{"formula": "rhombohedral ordered Ge0.5Si0.5C", "sg": "R3m, #160", "case": "+3% (0001) biaxial strain", "xc": "PET-OMAD-S+D3(BJ) (machine-learned potential)", "volume [Å³ per atom]": 11.9}
{"formula": "NbPd2", "sg": "Immm", "xc": "DFT (LDA)", "volume [Å³ per atom]": 14.9}
{"formula": "Ga3PSb2", "sg": "Imm2", "xc": "DFT-PBE", "volume [Å³ per atom]": 27.1}
{"formula": "cubic perovskite CsF3Hg", "case": "at 2.5 GPa", "xc": "DFT-r2SCAN", "volume [Å³ per atom]": 18.7, "expt.": "CsF3Hg (Pm-3m) at ambient pressure: volume 19.09 Å³/atom (diffraction)"}
{"formula": "hexagonal ordered Mg0.5Zn0.5O", "sg": "P-6m2, #187", "case": "uniaxially strained by -2% along [1-100]", "xc": "rigid-ion Morse (force field)", "volume [Å³ per atom]": 11.0}
{"formula": "tetragonal IrPd", "sg": "P4/mmm, #123", "xc": "DFT-PBEsol", "volume [Å³ per atom]": 14.2}
{"formula": "IrO2", "sg": "P42/mnm", "case": "-0.75% biaxial strain in the (100) plane", "xc": "DFT-PBEsol", "volume [Å³ per atom]": 10.5, "expt.": "unstrained IrO2 (P42/mnm): volume 10.68 Å³/atom (diffraction)"}
{"formula": "anatase O2Ti", "sg": "I41/amd, #141", "xc": "MACE-MPA-0+D3(BJ) (machine-learned potential)", "volume [Å³ per atom]": 11.6, "expt.": "volume 11.17 Å³/atom (diffraction)"}
{"formula": "LaOCl", "sg": "P4/nmm", "case": "at 4.5 GPa", "xc": "DFT-PBEsol", "volume [Å³ per atom]": 18.0, "expt.": "LaOCl (P4/nmm) at ambient pressure: volume 19.47 Å³/atom (293 K, diffraction)"}
{"formula": "tetragonal Al3As2P", "sg": "I-4m2, #119", "xc": "PET-OMAD-S (machine-learned potential)", "volume [Å³ per atom]": 22.0}
{"formula": "rock-salt PbTe", "xc": "GFN1-xTB (tight binding)", "volume [Å³ per atom]": 30.2, "expt.": "volume 33.60 Å³/atom (diffraction)"}
{"formula": "WC-type CTa", "sg": "P-6m2, #187", "xc": "DFT-PBE", "volume [Å³ per atom]": 11.5, "expt.": "CTa (Fm-3m): volume 11.04 Å³/atom (diffraction)"}
{"formula": "rhombohedral ordered In0.5Ga0.5N", "sg": "R3m, #160", "case": "uniaxially strained by +3% along [0001]", "xc": "GFN1-xTB (tight binding)", "volume [Å³ per atom]": 15.1}
{"formula": "layered perovskite O4Sr2Ti", "case": "uniaxially strained by -0.5% along [001]", "xc": "DFT-PBEsol", "volume [Å³ per atom]": 13.4, "expt.": "unstrained O4Sr2Ti (I4/mmm): volume 13.58 Å³/atom (diffraction)"}
{"formula": "rhombohedral HgSeTeZn", "sg": "R3m, #160", "xc": "DFT-PBEsol", "volume [Å³ per atom]": 28.3}
{"formula": "rock-salt NTi", "sg": "Fm-3m, #225", "case": "uniaxially strained by -3.6% along [110]", "xc": "MEAM (force field)", "volume [Å³ per atom]": 9.4, "expt.": "unstrained NTi (Fm-3m): volume 9.51 Å³/atom (diffraction)"}
{"formula": "AgBiBr6Cs2 double perovskite", "xc": "DFT-PBE", "volume [Å³ per atom]": 38.1}
{"formula": "trigonal Al2CuRu3", "sg": "P-3m1, #164", "xc": "DFT-r2SCAN", "volume [Å³ per atom]": 13.1}
{"formula": "orthorhombic CVW", "sg": "Pmn21, #31", "xc": "DFT-PBEsol", "volume [Å³ per atom]": 11.4}
{"formula": "cubic B6Y", "sg": "Pm-3m, #221", "case": "at 10 GPa", "xc": "DFT-r2SCAN", "volume [Å³ per atom]": 9.3}
{"formula": "tetragonal Sb2Ti", "sg": "I4/mcm, #140", "xc": "DFT-PBEsol", "volume [Å³ per atom]": 21.0, "expt.": "volume 21.51 Å³/atom (293 K, diffraction)"}
{"formula": "auricupride (AuCu3)", "case": "at 8 GPa", "xc": "PET-OMAD-S (machine-learned potential)", "volume [Å³ per atom]": 12.2, "expt.": "AuCu3 (Pm-3m) at ambient pressure: volume 13.08 Å³/atom (diffraction)"}
{"formula": "trigonal BGaPSb", "sg": "P3m1, #156", "case": "uniaxially strained by -4.5% along [0001]", "xc": "DFT-PBEsol", "volume [Å³ per atom]": 18.3}
{"formula": "magnesite (CMgO3)", "case": "-1% (0001) biaxial strain", "xc": "TPSS", "volume [Å³ per atom]": 9.4, "expt.": "unstrained CMgO3 (R-3c): volume 9.29 Å³/atom (diffraction)"}